Simulation summary

Crystal & Symmetry & Case & expt. & Functional & Remark & Result \\
\hline
orthorhombic WSeTe & Pnnm, orthorhombic & Bi$_{\mathrm{Te}}$ center, 1 in 8 & - & rev-vdW-DF2 & - & a 5.898 angstrom; b lattice parameter 13.86 angstrom; length of lattice vector c 3.399 angstrom; mean dopant-site bond length (CN = 3) 2.882 angstrom; relative change in mean atomic volume 0.265 % \\
orthorhombic Mo$_2$WSi$_6$ (001) & C222, orthorhombic & 6.6 Å film & - & PBEsol & - & work function 4.36 eV \\
rhombohedral Al$_6$GaN$_7$ & R3m, rhombohedral & Si$_{\mathrm{Al}}$ center (site 4 of 6), 16.7% Si & - & vdW-DF & - & calculated widest band gap in the vicinity of the Fermi level 1.931 eV; calculated highest occupied to lowest unoccupied eigenvalue gap 0.000 eV \\
monoclinic Ge$_2$Sc$_2$SeTe$_4$ & Cm, monoclinic & Zn$_{\mathrm{Sc}}$ center (next to 2 Se and 4 Te), 1 in 8 & - & r2SCAN & - & calculated widest band gap in the vicinity of the Fermi level 0.756 eV; calculated highest occupied to lowest unoccupied eigenvalue gap 0.000 eV \\
orthorhombic VGeO$_4$ (010) & Cmmm, orthorhombic & 9.7 Å film & - & PBEsol & - & surface energy per unit area 0.66 J m-2 \\
monoclinic AlInSc$_2$O$_6$ & Cm, monoclinic & - & - & PBEsol & - & mean bond length at the Sc site for 4-fold coordination 2.017 angstrom \\
orthorhombic SiO$_2$ (silica) & C222$_1$, orthorhombic & - & volume = 15.08 Å³/atom (diffraction) & rigid-ion Morse (force field) & - & mean atomic volume 15.2 Å3/atom \\
trigonal CrZrHfN$_3$ & P3m1, trigonal & neutral N$_{\mathrm{i}}$ center, 36-atom cell & - & PBE & - & maximum host-atom displacement 0.731 angstrom \\
tetragonal Ni$_2$Pt$_3$Co (110) & P4/mmm, tetragonal & 5.7 Å film & - & LDA & - & net magnetic moment μ 0.68 μB/atom \\
D0a Ni$_3$Mo (100) & - & 8.5 Å film & - & EAM (force field) & - & surface energy per unit area 1.69 J m-2 \\
In2GaAlP3As & Cm & - & - & HSE06@PBE & - & calculated band gap 0.92 eV \\
Al2PAs & R3m & Ga substituting for Al (next to 1 As and 3 P), 1 in 14 & - & PBEsol & - & a 3.940 angstrom; length of lattice vector c 19.31 angstrom; mean dopant-site bond length (CN = 4) 2.407 angstrom; relative change in mean atomic volume -0.094 % \\
InGaSb2 & Cm & (010) surface, 5.7 Å film & - & PBEsol & - & surface energy per unit area 0.28 J m-2 \\
trigonal ZnHgS$_2$ & P3m1, trigonal & - & - & PBEsol & - & formation enthalpy -0.46 eV atom⁻¹ \\
tetragonal VSb$_2$ (vanadium diantimonide) & I4/mcm, tetragonal & (101) slab, 10.5 Å film & - & LDA & doubtful: it includes the strain energy of another functional's geometry & surface energy per unit area 0.90 J m-2 \\
AlCu & R-3m & (10-10) surface, 6.4 Å film & - & PBEsol & - & surface energy per unit area 1.14 J m-2 \\
rhombohedral Al$_2$Sc$_3$N$_5$ & R-3m, rhombohedral & - & - & LDA & - & calculated highest occupied to lowest unoccupied eigenvalue gap 0.134 eV \\
orthorhombic NbTiO$_4$ (010) & Pnc2, orthorhombic & 9.3 Å film & - & r2SCAN & - & maximum site-projected spin moment 0.000 μ_B \\
monoclinic GeSiN$_2$O & Cc, monoclinic & Al$_{\mathrm{Ge}}$ center, 25% Al & - & PBE+D3 & - & net spin magnetization integrated over the cell 0.963 μ_B; maximum site-projected spin moment 0.087 μ_B \\
rhombohedral Ge$_2$SiN$_4$ & R3m, rhombohedral & C$_{\mathrm{N}}$ center (site 4 of 4), 6.25% C & - & PBE+D3(BJ) & doubtful & net spin magnetization integrated over the cell 0.369 μ_B; maximum site-projected spin moment 0.100 μ_B \\
trigonal VAlC$_2$ & P3m1, trigonal & neutral Al$_{\mathrm{V}}$ center (5-fold site), 32-atom cell & - & PBEsol & - & N(E) within ~0.4 eV of E$_F$ 0.174 states/eV per atom \\
orthorhombic PtCo (001) & Pmma, orthorhombic & 13.7 Å film & - & PBEsol & - & net magnetic moment μ 1.18 μB/atom \\
monoclinic CrMo$_7$N$_8$ & Cm, monoclinic & O$_{\mathrm{N}}$ center (site 5 of 6), 1 in 16 & - & PBE & - & ΔE$_{sub}$ -1.38 eV \\
Be12Ti & I4/mmm & neutral Ti vacancy, 52-atom cell & - & r2SCAN & - & N(E) within ~0.4 eV of E$_F$ 0.191 states/eV per atom \\